- OF₂ (oxygen difluoride) (space group #62), under 8 GPa pressure: rev-vdW-DF2 me* 1.55 m₀
- Ag1 Cl3 Sn1 (space group #1): DFT (PBEsol) εs 16
- Bi1 Mn2 Na3 O6 (space group #5): hybrid DFT (HSE06) calculated energy band gap 2.3 eV
- Ag3 Pt5 (space group #38), under biaxial strain of -0.5% in the (001) plane: DFT (r2SCAN) density of states N(E) averaged over approximately EF ± 0.2 eV 0.750 states/eV per atom, E(ε) − E(0) 0.723 meV atom⁻¹, average in-plane normal stress (+ tensile, − compressive) -1.465 GPa
- In1 Pt2 (space group #194), under biaxial strain of -2% in the (0001) plane: WC cell volume per atom 16 Å^3/atom
- L12 Fe3Ga (space group Pm-3m), -0.75% uniaxial strain along [111]: DFT (LDA) cell volume per atom 11 Å^3/atom [experiment: unstrained Fe3Ga (Pm-3m): volume 12.45 Å³/atom (diffraction)]
- Ag2 O4 Sc1 (space group #88), uniaxial [001] strain of +1.5%, laterally clamped: DFT (LDA) (remark: doubtful: the average over energy may be far from the value at the Fermi level itself, and can even change the other way) density of states N(E) averaged over approximately EF ± 0.4 eV 0.519 states/eV per atom
- C₈H₈Br₄ (space group #14): HSE06+D3(BJ) (remark: doubtful) me* 2.08 m₀
- Al3 C3 Hf1 Si1 (space group #160): DFT (r2SCAN) calculated density 5.491 g/cm³, avg. NN distance rNN 2.190 Å, a 3.160 Å, lattice parameter c 33.94 Å, average distance from the Al site to its first coordination shell 2.117 Å
- C5 Mo2 Si2 W1 (space group #160): PET-OMAD-S (machine-learned potential) elastic stiffness c44 47.23 GPa, VRH Poisson's ratio 0.357, longitudinal acoustic velocity (polycrystalline average) 6.753 km s⁻¹, aggregate shear-wave velocity VS 3.182 km s⁻¹, Debye temperature (elastic) 470.2 K
- post-aragonite calcium carbonate: DD-RSH-CAM calculated smallest valence-to-conduction band gap at the same k-point 8.872 eV
- Co4 Fe1 Hf1 (space group #216): PET-OMat-S (machine-learned potential) (remark: without LO-TO splitting) top zone-centre optical mode 347 cm⁻¹